DFT results

Co2Sn3 in P-3m1 by DFT (PBEsol) => average volume per atom 17 Å^3/atom
In3Ga2BSb6 in P3m1, (11-20)-plane biaxial strain: -1% by DFT (PBEsol) => average volume per atom 29 Å^3/atom
B2 TiRu in Pm-3m, -0.5% uniaxial strain along [111] by DFT (r2SCAN) => average volume per atom 14 Å^3/atom [expt.: unstrained TiRu (Pm-3m): volume = 14.47 Å³/atom (diffraction)]
Li2TeCl6 in P-31m, P-31m configuration, 33% heteroatomic pairs by PET-OMat-S+D3(BJ) (machine-learned potential) => average volume per atom 21 Å^3/atom
Mn4CoNi3 in Fmm2 by DFT (r2SCAN) => average volume per atom 12 Å^3/atom
Fe4AlSi3 in P4/mmm, (100)-plane biaxial strain: -2.4% by DFT (PBEsol) => average volume per atom 10 Å^3/atom
Ga2AlB2As5 in R3m by PET-MAD-S 1.6 (machine-learned potential) => average volume per atom 19 Å^3/atom
Ni2Ge in P63/mmc by DFT (r2SCAN) => average volume per atom 12 Å^3/atom
AlBiSe in Pnma by DFT (PBEsol) => average volume per atom 27 Å^3/atom
AuPd4In in Cmmm by hybrid DFT (HSE06) (remark: doubtful: it relaxed to a cell whose proportions differ from the given one's by over 8%) => average volume per atom 16 Å^3/atom
antifluorite dilithium selenide by MACE-MPA-0 (machine-learned potential) => average volume per atom 18 Å^3/atom [expt.: volume = 18.05 Å³/atom (diffraction)]
Sn2CuO3 in P21/m by rev-vdW-DF2 => average volume per atom 18 Å^3/atom